- MgZnO2 (R3m), -1.2% biaxial strain in the (0001) plane: rigid-ion Morse (force field) mean atomic volume 12 Å³/atom
- SnGe2 (I4/mmm, no. 139): GFN1-xTB (tight binding) B0 140 GPa
- Mg5ZnO6 (Cmmm), at 4 GPa: DFT-PBEsol lattice parameter a 4.189 Å, b-axis lattice constant 12.57 Å, lattice parameter c 4.188 Å, ρ_calc 4.260 g cm⁻³, mean nearest-neighbour distance 2.085 Å, d_min(Mg–first shell) 2.076 Å
- TaWCN (R3m): LAK formation enthalpy -0.3 eV/atom
- InAl5N6 (P3m1), at 20 GPa: DFT-PBEsol (remark: without LO-TO splitting) top zone-centre optical mode 922 1/cm
- Cu3BiS3 (P212121): DFT-HSE06 calculated Eg (direct) 1.546 eV [measured: Cu3BiS3 (P212121): smallest direct gap = 1.18 eV (film, 80 K, optical absorption onset)]
- GaAl2N3 (Cmc2_1, no. 36): DFT-PBEsol mh* (harmonic average over directions) 0.670 m_0
- ScInN2 (P4/mmm): DFT-r2SCAN (remark: doubtful) mh* (harmonic average over directions) 0.535 m_0
- Zr6NiZn (Pm-3, no. 200): DFT-r2SCAN mean density of states in a window of roughly ±0.2 eV centred on EF 1.186 states/eV per atom
- Pd3Fe (Pm-3m), on the lattice of Ni3Fe: DFT-PBEsol B0 669 GPa [measured: Pd3Fe (atomically ordered cubic (Cu3Au type), Pm-3m): bulk modulus = 188 GPa (single crystal, high-pressure single-crystal neutron diffraction)]
- MgP2TiSe6 (C2, no. 5): r²SCAN+D3(BJ) (remark: not the ground state; doubtful: it includes the strain energy of another functional's geometry) formation enthalpy -0.7 eV/atom
- Pb5C3Ge2 (P3m1, no. 156): RPBE (remark: doubtful: it includes the strain energy of another functional's geometry) formation enthalpy 1.0 eV/atom
- Li2MnN2 (P-3m1), +1.5% uniaxial strain along [1-100]: DFT-HSE06 net magnetization 0.6 μ_B/atom
- ordered Sn0.7Si0.3 (Imm2, no. 44), ε_biax = -1% in the (001) plane: DFT-PBEsol longest center-to-vertex distance in the Sn coordination polyhedron 3.223 Å, perpendicular strain ε⊥ along the (001) normal 1.204 %
- MgCl2 (magnesium chloride) (P4_2/mnm, no. 136), ε_biax = -2% in the (001) plane: PBE+D3 electron band mass 0.35 m_0
- AlGaCdS4, sheet: DFT-HSE06 (remark: doubtful: this k-mesh is coarse for a metal) electron work function 7.0 eV